| Compound | Space group | Case | expt. | Functional | Result |
|---|---|---|---|---|---|
| vacancy-ordered double perovskite SnCs2Br6 | No. 225 | - | - | DFT-LDA | Voigt–Reuss–Hill shear modulus 10.27 GPa; Hill-averaged Young's modulus 26.49 GPa; C11 29.80 GPa; C12 16.64 GPa; C44 13.84 GPa |
| SnRuSr2O6 | No. 123 | - | - | MACE-MPA-0 (machine-learned potential) | Voigt–Reuss–Hill shear modulus 72.84 GPa; Hill-averaged Young's modulus 188.5 GPa; C11 257.5 GPa; C12 103.3 GPa; C13 97.55 GPa; C33 260.2 GPa |
| TlKCl2 | No. 164 | keeping the KTlBr2 lattice | - | RPBE | Voigt–Reuss–Hill shear modulus 4.17 GPa; Hill-averaged Young's modulus 10.70 GPa; C11 15.17 GPa; C12 5.83 GPa; C13 2.42 GPa |
| In2GeHfO7 | No. 8 | - | - | MACE-MPA-0 (machine-learned potential) | Voigt–Reuss–Hill shear modulus 40.00 GPa; Hill-averaged Young's modulus 107.1 GPa; Poisson's ratio from the Hill-averaged bulk and shear moduli 0.339; longitudinal sound speed in the polycrystalline material 5.181 km/s; vt (polycrystal) 2.557 km/s; θD from the mean sound velocity 349.5 K |
| Au5Pd3 | No. 139 | - | - | PET-OMat-S (machine-learned potential) | Voigt–Reuss–Hill shear modulus 27.99 GPa; Hill-averaged Young's modulus 78.98 GPa; C11 179.2 GPa; C12 118.2 GPa; C13 143.4 GPa; C33 168.8 GPa |
| NiCu2Sn | Pmmn | - | - | PET-OMat-S (machine-learned potential) | Voigt–Reuss–Hill shear modulus 40.24 GPa; Hill-averaged Young's modulus 109.1 GPa; Poisson's ratio from the Hill-averaged bulk and shear moduli 0.356; longitudinal sound speed in the polycrystalline material 4.431 km/s; vt (polycrystal) 2.097 km/s; θD from the mean sound velocity 292.8 K |
| Ga3AlSbAs3 | Cm | - | - | PET-OMAD-S (machine-learned potential) | Voigt–Reuss–Hill shear modulus 34.93 GPa; Hill-averaged Young's modulus 87.77 GPa; Poisson's ratio from the Hill-averaged bulk and shear moduli 0.257; calculated Vickers hardness (empirical relation) 5.274 GPa; longitudinal sound speed in the polycrystalline material 4.615 km/s; vt (polycrystal) 2.641 km/s |
| rock-salt ZrN | No. 225 | - | shear modulus = 157 GPa (cubic rocksalt), Young's modulus = 510 GPa (fcc), C11 = 471 GPa (rock salt), C12 = 88 GPa (295 K, neutron scattering), C44 = 138 GPa (rock salt), Poisson's ratio = 0.25 | PET-OMAD-S (machine-learned potential) | Voigt–Reuss–Hill shear modulus 135.1 GPa; Hill-averaged Young's modulus 341.4 GPa; C11 532.9 GPa; C12 94.82 GPa; C44 96.66 GPa; Poisson's ratio from the Hill-averaged bulk and shear moduli 0.264 |
| Pb3SiGe4 | P-43m | - | - | PET-MAD-S 1.6 (machine-learned potential) | Voigt–Reuss–Hill shear modulus 22.31 GPa; Hill-averaged Young's modulus 58.23 GPa; C11 71.56 GPa; C12 38.89 GPa; C44 27.49 GPa |
| Sn3La5 | No. 193 | - | - | PET-OMat-S (machine-learned potential) | Voigt–Reuss–Hill shear modulus 22.55 GPa; Hill-averaged Young's modulus 57.41 GPa; C11 83.76 GPa; C12 33.25 GPa; C13 27.67 GPa; C33 49.70 GPa |
| ordered Cd0.8Hg0.2Te | No. 44 | - | - | PET-OMat-S (machine-learned potential) | Voigt–Reuss–Hill shear modulus 12.69 GPa; Hill-averaged Young's modulus 33.84 GPa |
| Co4ZrCaSi4 | No. 12 | - | - | PET-OMat-S (machine-learned potential) | Voigt–Reuss–Hill shear modulus 90.50 GPa; Hill-averaged Young's modulus 225.2 GPa |